Calculated properties

r2SCAN predicts that AlMg2NaS4 (I-42m) has a lattice constant a of 5.970 angstrom, a c-axis length of 10.13 angstrom, a ρ of 2.086 g/cm³ and a mean NN distance of 2.361 angstrom.
r2SCAN predicts that InN4Sc2Y (Pmm2) has a lattice constant a of 3.291 angstrom, a cell length b of 4.661 angstrom, a c-axis length of 6.570 angstrom, a ρ of 5.762 g/cm³, a mean NN distance of 2.279 angstrom and a shortest bond length from Sc to its first coordination sphere of 2.248 angstrom.
As measured, unstrained Cs2ZrCl6 (cubic, Fm-3m) has a density of 3.33 g/cm³. HSE06 gives cesium zirconium chloride (P-3m1) (under uniaxial strain of +1% in the [1-100] direction) a lattice constant a of 7.466 angstrom, a c-axis length of 6.220 angstrom, a ρ of 3.172 g/cm³, a mean NN distance of 2.746 angstrom, a shortest bond length from Zr to its first coordination sphere of 2.471 angstrom and a maximum distance from Zr to its first-shell neighbors of 2.474 angstrom.
In the lab, Ba2O5W (Pnma) shows a = 7.383, b = 5.714, c = 11.47 Å (single crystal, single-crystal X-ray diffraction, on the paper's own axes). r2SCAN predicts that Ba2O5W (Pnma) (under uniaxial strain of +1.2% in the [100] direction) has a lattice constant a of 7.511 angstrom, a cell length b of 5.728 angstrom, a c-axis length of 11.49 angstrom, a ρ of 7.237 g/cm³, a mean NN distance of 2.095 angstrom and a shortest bond length from W to its first coordination sphere of 1.833 angstrom.
In experiments on unstrained Ga2O3 (R-3c), a = 4.982, c = 13.433 Å (powder). In experiments on unstrained Ga2O3 (alpha, R-3c), the density is 6.44 g/cm³. r2SCAN predicts that α-gallium oxide (under uniaxial strain of +4.5% in the [1-100] direction) has a lattice constant a of 5.132 angstrom, a c-axis length of 13.34 angstrom, a ρ of 6.345 g/cm³, a mean NN distance of 1.916 angstrom, a shortest bond length from Ga to its first coordination sphere of 1.904 angstrom and a maximum distance from Ga to its first-shell neighbors of 2.163 angstrom.
r2SCAN predicts that Ga2NP (Pmn2_1) has a lattice constant a of 3.493 angstrom, a cell length b of 6.158 angstrom, a c-axis length of 5.719 angstrom, a ρ of 4.979 g/cm³ and a mean NN distance of 2.058 angstrom.
PBEsol predicts that BaIrNiO6Sr (F-43m) has a lattice constant a of 7.881 angstrom, a ρ of 7.759 g/cm³ and a mean NN distance of 2.114 angstrom.
r2SCAN predicts that ordered Sn0.25Si0.75 (P-3m1) (under 4.5 GPa pressure) has a lattice constant a of 3.953 angstrom, a c-axis length of 13.16 angstrom, a ρ of 3.784 g/cm³, a mean NN distance of 2.380 angstrom, a shortest bond length from Sn to its first coordination sphere of 2.489 angstrom and a maximum distance from Sn to its first-shell neighbors of 2.560 angstrom.
r2SCAN predicts that ordered Cd0.4Zn0.6O (Imm2) has a lattice constant a of 3.326 angstrom, a cell length b of 16.77 angstrom, a c-axis length of 4.803 angstrom, a ρ of 6.212 g/cm³ and a mean NN distance of 2.014 angstrom.
r2SCAN gives Cl3GeNa (R3c) ((0001)-plane biaxial strain: +0.75%) a lattice constant a of 7.238 angstrom, a c-axis length of 19.90 angstrom, a ρ of 2.229 g/cm³, a mean NN distance of 2.450 angstrom, a shortest bond length from Cl to its first coordination sphere of 2.373 angstrom and a maximum distance from Cl to its first-shell neighbors of 2.373 angstrom.
PBEsol gives Co2IrTi3 (P4/mmm) a lattice constant a of 2.941 angstrom, a c-axis length of 9.255 angstrom, a ρ of 9.411 g/cm³ and a mean NN distance of 2.564 angstrom.
In the lab, LaNbO4 (C2/c) shows a = 7.358, b = 11.538, c = 5.213 Å (single crystal, single-crystal X-ray diffraction, on the paper's own axes) and a density of 5.906 g/cm³ (monoclinic, powder, X-ray density, XRD unit cell). PBEsol predicts that monoclinic lanthanum niobate has a lattice constant a of 7.243 angstrom, a cell length b of 11.42 angstrom, a c-axis length of 5.153 angstrom, a ρ of 6.033 g/cm³, a mean NN distance of 1.974 angstrom and an angle β between the conventional lattice vectors a and c of 130.2 °.
r2SCAN predicts that AlGaI8Li2 (C2) (under uniaxial strain of +0.75% in the [001] direction) has a lattice constant a of 9.297 angstrom, a cell length b of 11.44 angstrom, a c-axis length of 9.355 angstrom, a ρ of 3.757 g/cm³, a mean NN distance of 2.602 angstrom and a shortest bond length from Li to its first coordination sphere of 2.790 angstrom.
r2SCAN gives AlAs3In3Sb (R3m) a lattice constant a of 4.318 angstrom, a c-axis length of 42.58 angstrom, a ρ of 5.201 g/cm³ and a mean NN distance of 2.628 angstrom.
As measured, Al4CO4 (Cmc21) has a = 5.76, b = 8.537, c = 9.121 Å (diffraction, on the paper's own axes). r2SCAN predicts that aluminum tetraoxycarbide (Cmc2_1) has a lattice constant a of 5.738 angstrom, a cell length b of 8.539 angstrom, a c-axis length of 9.095 angstrom, a ρ of 2.742 g/cm³, a mean NN distance of 1.799 angstrom and a shortest bond length from C to its first coordination sphere of 1.897 angstrom.
As measured, unstrained GeMn3 (D0_19, P63/mmc) has a = 5.347 Å (composition Mn3.4Ge). r2SCAN predicts that D019 GeMn3 ((11-20)-plane biaxial strain: +2.4%) has a lattice constant a of 5.542 angstrom, a c-axis length of 4.489 angstrom, a ρ of 6.704 g/cm³, a mean NN distance of 2.704 angstrom, a shortest bond length from Ge to its first coordination sphere of 2.711 angstrom and a maximum distance from Ge to its first-shell neighbors of 2.781 angstrom.